Simulation summary

SiO<sub>2</sub> [No. 1], under biaxial strain of -0.5% in the (001) plane by HSE06@PBE -> computed band gap E<sub>g</sub> 7.50 eV [observed: unstrained SiO2 (quartz, P3121): band gap 9.0 eV (approximate)]
Co<sub>2</sub>AuCu<sub>3</sub>Sn<sub>6</sub> [No. 149], uniaxial strain ε = +1.2% along [11-20] by DFT-PBE -> computed band gap E<sub>g</sub> 0.00 eV
YGaAl<sub>2</sub>O<sub>6</sub> [No. 146] by DFT-PBE -> computed band gap E<sub>g</sub> 4.32 eV
Ba<sub>3</sub>In<sub>2</sub>O<sub>6</sub> [No. 139], +2.4% axial strain along [001] at fixed cross-section by DFT-HSE06 -> computed band gap E<sub>g</sub> 2.28 eV [observed: unstrained Ba3In2O6 (tetragonal, I4/mmm): band gap 2.8 eV (powder)]
pyrochlore AgTaO<sub>3</sub>, under biaxial strain of -1.2% in the (110) plane by DFT-HSE06 -> computed band gap E<sub>g</sub> 2.48 eV
SnSi11 [Cm], -0.75% uniaxial strain along [001] by DFT-PBE -> computed band gap E<sub>g</sub> 0.33 eV
Li<sub>2</sub>ZrSeO<sub>6</sub> [No. 146] by HSE06@PBE -> computed band gap E<sub>g</sub> 4.07 eV
cubic LaAlO<sub>3</sub>, under biaxial strain of -1.2% in the (111) plane by DFT-PBE -> computed band gap E<sub>g</sub> 3.55 eV [observed: unstrained LaAlO3 (perovskite): band gap 5.6 eV (d-state bandgap)]